Simulation summary

compound  symmetry  case  theory  remark  result  measured
C3 Te2  Cmce, orthorhombic  at 4 GPa  r²SCAN+D3(BJ)  -  density 5.664 g/cm³; mean distance to the nearest neighbour 1.638 Å; shortest distance from C to its first shell of neighbours 1.300 Å; longest distance from C to its first shell of neighbours 1.300 Å; change in volume -33.99 %  -
Ag5 Mg1 Zn2  I4/mmm, tetragonal  -  DFT-r2SCAN  -  lattice constant a 6.519 Å; lattice constant c 6.233 Å; density 8.707 g/cm³; mean distance to the nearest neighbour 2.782 Å  -
ordered Mg₀.₆Zn₀.₃Hg₀.₁S₀.₂Te₀.₈  Cm, monoclinic  -  DFT-r2SCAN  -  computed smallest direct gap 0.933 eV  -
C2H6N10O2  P-1  -1% biaxial strain in the (001) plane  rVV10  -  volume 8.6 Å³ per atom  unstrained C2H6N10O2 (P-1): volume 8.77 Å³/atom (298 K, diffraction)
In1 O7 Pt2 Y1  Imma, orthorhombic  -  DFT-HSE06  -  computed smallest direct gap 3.718 eV  -
Co1 Fe1 Ni8  Cmmm, orthorhombic  -  DFT-r2SCAN  -  volume 10.7 Å³ per atom  -
Mo1 Se6 Ti3  R3̄, rhombohedral  -  DFT-PBEsol  -  energy of formation -1.01 eV per atom  -
C₁₀H₆As₄Te₄  Fmmm, orthorhombic  -  HISS  -  computed smallest direct gap 1.036 eV  -
C₂H₆N₄Se₂  P2₁/c, monoclinic  (001) plane strained biaxially by +1.5%, remaining dimensions unchanged  rVV10  -  mean electron mass 3.05 electron masses  -
Ge1 Hf5 Ni4  P4/mmm, tetragonal  -  DFT (LDA)  doubtful: it includes the strain energy of another functional's geometry  energy of formation -0.44 eV per atom  -
Cu1 Mo1 O4  Cmmm, orthorhombic  -  revTPSS  -  computed band gap 0.00 eV  -
Hf1 Mg2 Pb1  P4/mmm, tetragonal  -  HISS  -  density of states within about 0.2 eV of the Fermi level 0.334 states/eV per atom; mean Fermi velocity 7.601 10⁵ m/s  -
Fe2 Mn1 Ni5  Pmmm, orthorhombic  -  DFT (LDA)  -  net moment 1.33 μB per atom  -
Br1 La1 Ni1 O6  P312, trigonal  fixed LaNiO₆I cell  DFT-HSE06  -  shear modulus (Hill average) 50.62 GPa; Young's modulus (Hill average) 130.6 GPa; elastic constant C11 193.9 GPa; elastic constant C12 79.43 GPa; elastic constant C13 56.73 GPa; elastic constant C33 164.4 GPa  -
Ag1 Cu2 In5  Cm, monoclinic  -  DFT-PBEsol  -  computed band gap 0.00 eV  -
Cs2CaZn2S4  C2/m  +2% uniaxial strain along [010], other dimensions held  DFT-r2SCAN  -  mean electron mass 0.32 electron masses  -